Simulation summary

SrHg (Pm-3m); PBEsol+D3(BJ) (remark: without LO-TO splitting); highest phonon wavenumber at q = 0 (without LO–TO splitting) 102 cm⁻¹
rutile FeF2 (P42/mnm), +2.25% shear strain between [110] and [001]; MACE-MPA-0 (machine-learned potential) (remark: without LO-TO splitting); highest phonon wavenumber at q = 0 (without LO–TO splitting) 397 cm⁻¹ [observed: unstrained FeF2 (P42/mnm): highest zone-centre phonon 494 cm⁻¹ (Raman)]
B3 aluminium arsenide; TPSS (remark: without LO-TO splitting); highest phonon wavenumber at q = 0 (without LO–TO splitting) 349 cm⁻¹ [observed: highest zone-centre phonon 363 cm⁻¹ (zinc blende, Raman)]
Ta2ZrN3 (P-6); PET-OMat-S (machine-learned potential) (remark: without LO-TO splitting); highest phonon wavenumber at q = 0 (without LO–TO splitting) 676 cm⁻¹